First-principles data

HgIn2, (100)-oriented film, t ≈ 9 Å, outermost Hg atoms replaced with Au by vdW-DF-cx => electron work function 3.99 eV
hexagonal Ti4InC2Sb (space group P-6m2), (11-20) slab, d_slab = 6.4 Å by PBE => electron work function 3.78 eV
orthorhombic PtNiSi2 (space group Pmc21), (0 1 0) slab, d_slab = 11.6 Å by PBEsol => electron work function 4.77 eV
Rb2CaHfSe4 (space group C2/m), (010) surface, 6.1 Å film by PBEsol => electron work function 3.77 eV
orthorhombic WSiGe (space group Pmmn), (0 1 0) slab, d_slab = 16.1 Å by PBEsol => electron work function 4.54 eV
tetragonal NiSe (space group P4/nmm), two-dimensional crystal, 4-layer slab by LDA => electron work function 4.80 eV
TiRuNiAl (space group P4mm), (110) surface, 4.3 Å film by r2SCAN => electron work function 4.60 eV
C (space group R-3m), sheet, 2 layers by rev-vdW-DF2 (remark: doubtful) => electron work function 4.43 eV; vs expt.: C (P63/mmc): work function 4.8 eV (film, 7 layers, Kelvin probe force microscopy in ultra-high vacuum)
monoclinic TaSnSe4 (space group P2/m), two-dimensional crystal, number of layers: 1 by PBE+D3(BJ) => electron work function 5.27 eV
TiTaGe2 (space group Amm2), (010) surface, 7.5 Å film by r2SCAN => electron work function 3.71 eV
güggenite (MgCu2O3), (1 0 0) slab, d_slab = 4.1 Å by PBE => electron work function 5.01 eV
tetragonal CoNi2Al3 (space group P4/mmm), (1 1 0) slab, d_slab = 6.0 Å by LDA => electron work function 4.86 eV